Calculated properties

When barium yttrium gold oxide (Ba2YAuO6) (space group P4/mmm) (P4/mmm order with 67% unlike pairs) is calculated with r²SCAN, the density is 7.217 g/cm³ and the mean distance to the nearest neighbour is 2.228 Å. We ran r²SCAN on In4Al3N2As5 (space group R3m) and found that its density is 5.061 g/cm³, its mean distance to the nearest neighbour is 2.324 Å, its lattice constant a is 3.951 Å, its lattice constant c is 68.64 Å and its mean distance from the N site to its 4 nearest neighbours is 2.257 Å. When chromium tantalum zirconium boride (CrTa4ZrB6) (space group P2/m) is calculated with r²SCAN, the density is 10.84 g/cm³, the mean distance to the nearest neighbour is 2.249 Å, the lattice constant a is 5.570 Å, the lattice constant b is 3.236 Å, the lattice constant c is 7.924 Å and the β of the conventional cell is 90.16 °. We ran r²SCAN on the Cu-Ni-Sn compound CuNi3Sn3 (space group Cm) and found that its density is 8.500 g/cm³, its mean distance to the nearest neighbour is 2.517 Å, its lattice constant a is 11.94 Å, its lattice constant b is 4.000 Å, its lattice constant c is 5.122 Å and its β of the conventional cell is 107.9 °. We ran r²SCAN+rVV10 on CTe2 (space group P42/mnm) (at 2 GPa) and found that its density is 4.830 g/cm³, its mean distance to the nearest neighbour is 1.904 Å and its mean distance from the Te site to its first shell of neighbours is 1.904 Å. When ordered Al0.5Ga0.5Br3 (space group Fm-3m) is calculated with r²SCAN, the density is 3.667 g/cm³, the mean distance to the nearest neighbour is 2.518 Å, the lattice constant a is 10.14 Å and the mean distance from the Al site to its 6 nearest neighbours is 2.512 Å. Experimentally, Bi4Te3 (pilsenite, R-3m) has a density of 8.45 g/cm³. When bismuth telluride (Bi4Te3) (space group R-3m) is calculated with r²SCAN+D3(BJ), the density is 8.251 g/cm³, the mean distance to the nearest neighbour is 3.089 Å, the lattice constant a is 4.440 Å, the lattice constant c is 86.18 Å and the mean distance from the Bi site to its first shell of neighbours is 3.125 Å. When the Ca-Sc-Al compound CaScAl4 (space group Pmma) is calculated with r²SCAN, the density is 2.744 g/cm³, the mean distance to the nearest neighbour is 2.842 Å, the lattice constant a is 5.444 Å, the lattice constant b is 5.535 Å, the lattice constant c is 7.751 Å and the mean distance from the Ca site to its 16 nearest neighbours is 3.281 Å. When the Ag-Ni-Cu-Al compound Ag2NiCu2Al5 (space group Cm) is calculated with r²SCAN, the density is 5.959 g/cm³, the mean distance to the nearest neighbour is 2.460 Å, the lattice constant a is 12.30 Å, the lattice constant b is 4.108 Å, the lattice constant c is 7.175 Å and the β of the conventional cell is 124.5 °. We ran r²SCAN on PbCrF4 (space group C2/m) and found that its density is 5.965 g/cm³, its mean distance to the nearest neighbour is 2.062 Å, its lattice constant a is 5.958 Å, its lattice constant b is 5.813 Å, its lattice constant c is 5.500 Å and its β of the conventional cell is 101.5 °. When the Hf-Zn-In compound Hf4ZnIn3 (space group I4/mmm) is calculated with r²SCAN, the density is 11.44 g/cm³, the mean distance to the nearest neighbour is 3.022 Å, the lattice constant a is 4.334 Å, the lattice constant c is 17.38 Å and the mean distance from the Zn site to its 12 nearest neighbours is 3.027 Å. When ordered CdSe0.5Te0.5 (space group Pmmn) is calculated with r²SCAN+rVV10, the density is 7.045 g/cm³, the mean distance to the nearest neighbour is 2.822 Å, the lattice constant a is 4.154 Å, the lattice constant b is 4.163 Å, the lattice constant c is 11.76 Å and the mean distance from the Cd site to its 3 nearest neighbours is 2.892 Å. When Ba4NiAsO8 (space group Cmmm) is calculated with r²SCAN, the density is 6.493 g/cm³, the mean distance to the nearest neighbour is 2.123 Å, the lattice constant a is 5.653 Å, the lattice constant b is 12.97 Å, the lattice constant c is 5.656 Å and the mean distance from the As site to its 6 nearest neighbours is 1.877 Å. We ran r²SCAN on tantalum cobalt nickel silicide (Ta2Co3NiSi4) (space group C222) and found that its density is 9.418 g/cm³, its mean distance to the nearest neighbour is 2.317 Å, its lattice constant a is 5.067 Å, its lattice constant b is 9.749 Å, its lattice constant c is 5.067 Å and its mean distance from the Ta site to its 16 nearest neighbours is 2.903 Å. We ran HSE06+D3 on ordered BeBr1.5I0.5 (space group Cm) and found that its density is 3.411 g/cm³, its mean distance to the nearest neighbour is 2.220 Å, its lattice constant a is 12.55 Å, its lattice constant b is 5.648 Å, its lattice constant c is 5.923 Å and its β of the conventional cell is 116.8 °. When the Ta-Ni compound TaNi7 (space group Fm-3m) is calculated with PBEsol, the density is 10.95 g/cm³, the mean distance to the nearest neighbour is 2.513 Å, the lattice constant a is 7.107 Å and the mean distance from the Ta site to its 12 nearest neighbours is 2.513 Å. We ran PBEsol on the Mn-Fe-Co-Pd compound MnFeCo3Pd3 (space group P4mm) and found that its density is 10.08 g/cm³, its mean distance to the nearest neighbour is 2.506 Å, its lattice constant a is 3.731 Å, its lattice constant c is 7.178 Å and its mean distance from the Pd site to its 12 nearest neighbours is 2.662 Å. In the lab, MgSb2O6 (byströmite, P42/mnm) shows a density of 5.99 g/cm³ (calculated from X-ray cell). We ran r²SCAN on MgSb2O6 (space group C2/m) and found that its density is 5.459 g/cm³, its mean distance to the nearest neighbour is 1.936 Å, its lattice constant a is 9.921 Å, its lattice constant b is 3.819 Å, its lattice constant c is 6.606 Å and its β of the conventional cell is 117.8 °. In the lab, Co2FeIn (Fm-3m) shows a = 5.716 Å (diffraction). We ran r²SCAN on Heusler Co2FeIn (space group Fm-3m) and found that its density is 9.140 g/cm³, its mean distance to the nearest neighbour is 2.573 Å, its lattice constant a is 5.941 Å and its mean distance from the In site to its 8 nearest neighbours is 2.573 Å. We ran HSE06 on Pb5HgSeTe5 (space group P3m1) and found that its density is 8.164 g/cm³, its mean distance to the nearest neighbour is 3.071 Å, its lattice constant a is 4.530 Å, its lattice constant c is 22.36 Å and its mean distance from the Hg site to its 6 nearest neighbours is 3.069 Å. In experiments on unstrained Rh (Fm-3m), the density is 12.44 g/cm³ (298 K). When Rh (-1% biaxial strain in the (110) plane) is calculated with r²SCAN, the density is 12.63 g/cm³, the mean distance to the nearest neighbour is 2.660 Å, the shortest distance from Rh to its first shell of neighbours is 2.660 Å, the longest distance from Rh to its first shell of neighbours is 2.704 Å and the strain normal to the (110) plane is 0.633 %. We ran PBEsol on MnCo2Al (space group Fm-3m) (-0.75% biaxial strain in the (001) plane) and found that its density is 7.506 g/cm³, its mean distance to the nearest neighbour is 2.430 Å, its shortest distance from Al to its first shell of neighbours is 2.430 Å, its longest distance from Al to its first shell of neighbours is 2.430 Å and its strain normal to the (001) plane is 0.908 %. When zinc niobium fluoride (ZnNbF6) (space group Fm-3m) (-0.5% biaxial strain in the (001) plane) is calculated with r²SCAN, the density is 3.581 g/cm³, the mean distance to the nearest neighbour is 1.979 Å, the shortest distance from Zn to its first shell of neighbours is 1.997 Å, the longest distance from Zn to its first shell of neighbours is 2.022 Å and the strain normal to the (001) plane is 0.202 %. When lead iron bismuth oxide (Pb2FeBiO6) (space group Fm-3m) is calculated with r²SCAN, the density is 9.515 g/cm³, the lattice constant a is 8.149 Å and the mean distance from the Pb site to its 12 nearest neighbours is 2.882 Å. When ZnPb4S5 (space group R-3m) is calculated with r²SCAN, the density is 7.192 g/cm³, the mean distance to the nearest neighbour is 2.872 Å, the lattice constant a is 4.079 Å, the lattice constant c is 50.68 Å and the mean distance from the Zn site to its 6 nearest neighbours is 2.681 Å. When Cd7MgS6Se2 (space group P3m1) is calculated with HSE06, the density is 4.628 g/cm³, the mean distance to the nearest neighbour is 2.552 Å, the lattice constant a is 4.200 Å, the lattice constant c is 27.28 Å and the mean distance from the Mg site to its 4 nearest neighbours is 2.535 Å. When C6H17SbN2O5 (space group P-1) is calculated with HSE06+D3, the density is 1.981 g/cm³, the mean distance to the nearest neighbour is 1.133 Å, the lattice constant a is 6.993 Å, the lattice constant b is 9.222 Å, the lattice constant c is 9.077 Å and the mean distance from the Sb site to its 4 nearest neighbours is 1.880 Å. We ran PBEsol on the Pt-Ni compound Pt7Ni (space group I4/mmm) (remark: not the ground state) and found that its density is 20.33 g/cm³, its mean distance to the nearest neighbour is 2.736 Å, its lattice constant a is 5.472 Å, its lattice constant c is 7.768 Å and its mean distance from the Ni site to its 12 nearest neighbours is 2.740 Å. When Sc6TeSe4 (space group C2/m) is calculated with r²SCAN, the density is 4.882 g/cm³, the mean distance to the nearest neighbour is 2.712 Å, the lattice constant a is 6.546 Å, the lattice constant b is 11.95 Å, the lattice constant c is 6.569 Å and the β of the conventional cell is 109.2 °. When TaO3 (space group Pm-3m) is calculated with r²SCAN, the density is 6.274 g/cm³, the mean distance to the nearest neighbour is 1.964 Å, the lattice constant a is 3.928 Å and the mean distance from the Ta site to its 6 nearest neighbours is 1.964 Å. When ZnGeF6 (space group P-31c) is calculated with r²SCAN, the density is 4.563 g/cm³, the mean distance to the nearest neighbour is 1.837 Å, the lattice constant a is 4.838 Å, the lattice constant c is 9.048 Å and the mean distance from the Zn site to its 6 nearest neighbours is 2.031 Å. When lanthanum vanadium boride (La2V2B3) (space group C2/m) is calculated with r²SCAN, the density is 5.311 g/cm³, the mean distance to the nearest neighbour is 2.249 Å, the lattice constant a is 11.21 Å, the lattice constant b is 4.014 Å, the lattice constant c is 5.953 Å and the β of the conventional cell is 105.9 °.